{"formula": "Sn3S2Se4", "sg": "P3m1", "xc": "r²SCAN+D3(BJ)", "electron effective mass m* [mₑ]": 0.37}
{"formula": "Sc2Si3", "sg": "Immm", "case": "constrained to the Sc2Ge3 lattice", "xc": "DFT-PBEsol", "density of electronic states g(E) within roughly 0.2 eV on either side of the Fermi level [states/eV per atom]": 0.418}
{"formula": "Ir3PbB", "sg": "R-3m", "xc": "DFT-PBEsol", "volume per atom [Å^3/atom]": 15}
{"formula": "Ti4MgSiC2", "sg": "P-6m2", "xc": "DFT-PBEsol", "volume per atom [Å^3/atom]": 14}
{"formula": "MoMnNi2", "sg": "I4/mmm", "xc": "DFT (r2SCAN)", "remark": "doubtful", "enthalpy of formation [eV/atom]": 0.0}
{"formula": "Fe6Co2PdNi", "sg": "P4mm", "xc": "mBEEF", "total magnetic moment per atom [Bohr magnetons per atom]": 2.2}
{"formula": "MgY2Pd3", "sg": "P4/mmm", "xc": "hybrid DFT (HSE06)", "volume per atom [Å^3/atom]": 20}
{"formula": "BaGa2HfO6", "sg": "R-3", "xc": "DFT-PBEsol", "electron effective mass m* [mₑ]": 0.40}
{"formula": "AgAu2Sb", "sg": "Pmmm", "xc": "DFT (LDA)", "density of electronic states g(E) within roughly 0.2 eV on either side of the Fermi level [states/eV per atom]": 0.359}
{"formula": "potassium hexafluoropalladate(IV)", "sg": "Fm-3m", "xc": "DFT (r2SCAN)", "VRH Poisson's ratio": 0.292, "longitudinal sound speed in the polycrystalline material [km/s]": 3.330, "polycrystalline transverse sound velocity [km/s]": 1.805, "Θ_D (elastic) [K]": 241.8}
{"formula": "MoBr4", "sg": "C2/m", "case": "-0.8% uniaxial strain along [001]", "xc": "optPBE-vdW", "calculated band gap E_g [eV]": 0.0}
{"formula": "Ru2NiAl2", "sg": "I4mm", "case": "uniaxial [001] strain of -1.2%", "xc": "PET-OMat-S (machine-learned potential)", "volume per atom [Å^3/atom]": 13}
{"formula": "BaMg2Ag4", "sg": "I4/mmm", "xc": "SevenNet-0 (machine-learned potential)", "remark": "without LO-TO splitting", "maximum zone-center phonon frequency (no LO-TO splitting) [1/cm]": 280}
{"formula": "zircon lutetium vanadate", "case": "under biaxial strain of -3% in the (001) plane", "xc": "LAK", "calculated band gap E_g [eV]": 3.5, "observed": "unstrained LuVO4 (I41/amd): band gap = 3.8 eV (single crystal)"}
{"formula": "silver(I) tricyanomethanide", "sg": "Ima2", "case": "pressure: 6 GPa", "xc": "HSE06+D3(BJ)", "calculated E_g (direct) [eV]": 4.191}
{"formula": "TaTiMoPd", "sg": "P4mm", "case": "sheared by +3% between the [100] and [001] axes", "xc": "hybrid DFT (HSE06)", "calculated band gap E_g [eV]": 0.0}
{"formula": "Al4GaNP4", "sg": "Imm2", "case": "+2% strain along the [001] axis, no transverse cell relaxation", "xc": "TASK", "remark": "doubtful: the differences between the cells may be largely numerical noise or rounding", "electron effective mass m* [mₑ]": 0.29}
{"formula": "Ti2Co6B", "sg": "Fm-3m", "xc": "DFT-PBEsol", "remark": "doubtful: two programs disagree under PBEsol", "total magnetic moment per atom [Bohr magnetons per atom]": 0.1}
{"formula": "Cu4Si", "sg": "I4/m", "xc": "DFT-PBEsol", "volume per atom [Å^3/atom]": 11}
{"formula": "D019 WIr3", "sg": "P6_3/mmc", "case": "sheared by +6.75% between the [11-20] and [1-100] axes", "xc": "DFT-PBEsol", "density of electronic states g(E) within roughly 0.2 eV on either side of the Fermi level [states/eV per atom]": 0.554, "E_strained − E_unstrained [meV per atom]": 47.60, "shearing stress (τ) [GPa]": 15.51}
{"formula": "Sc3IrRhSn", "sg": "I4/mmm", "xc": "GAM", "volume per atom [Å^3/atom]": 19}
{"formula": "niobium(II) oxide", "sg": "P4/nmm", "xc": "DFT (r2SCAN)", "calculated band gap E_g [eV]": 0.0, "observed": "NbO (Pm-3m): band gap = 0 eV (a metal, no gap)"}
{"formula": "TaNb3As2P2", "sg": "Cm", "case": "under biaxial strain of +1.5% in the (001) plane", "xc": "DFT (r2SCAN)", "E_strained − E_unstrained [meV per atom]": 6.598, "mean in-plane normal stress in the tension-positive convention [GPa]": 4.440}
{"formula": "calcium disilicide", "sg": "P4_2/mnm", "xc": "DFT-PBEsol", "enthalpy of formation [eV/atom]": 0.4, "observed": "CaSi2 (C12, R-3m): formation enthalpy = -151 kJ/mol (298 K)"}
{"formula": "Mn3Co2PtNi2", "sg": "Fmm2", "case": "under biaxial strain of -2.4% in the (001) plane", "xc": "HSEsol", "remark": "doubtful: the run may have ended in a false, metastable or unconverged electronic or spin state", "total magnetic moment per atom [Bohr magnetons per atom]": 0.0}
{"formula": "FeNi2Ga", "sg": "P4/mmm", "xc": "DFT (r2SCAN)", "remark": "doubtful", "enthalpy of formation [eV/atom]": -0.2}
{"formula": "silver bismuth sulphide", "sg": "R-3m", "xc": "DFT-PBEsol", "hole effective mass m_h* harmonically averaged over directions [mₑ]": 0.257}
{"formula": "Ce2S2Te", "sg": "I4/mmm", "xc": "PET-OMat-S (machine-learned potential)", "volume per atom [Å^3/atom]": 29}
{"formula": "Os4O5", "sg": "Cmcm", "xc": "HSE12s", "calculated band gap E_g [eV]": 0.0}
{"formula": "AlB2N3", "sg": "P6_3mc", "xc": "DFT (r2SCAN)", "volume per atom [Å^3/atom]": 7}
{"formula": "CaPt2GaSi", "sg": "P4/nmm", "xc": "DFT-PBEsol", "enthalpy of formation [eV/atom]": -1.0}
{"formula": "AlMoN2", "sg": "P-3m1", "case": "constrained to the CrMoN2 lattice", "xc": "DFT-PBEsol", "density of electronic states g(E) within roughly 0.2 eV on either side of the Fermi level [states/eV per atom]": 0.263, "average Fermi velocity [10⁵ m/s]": 6.275}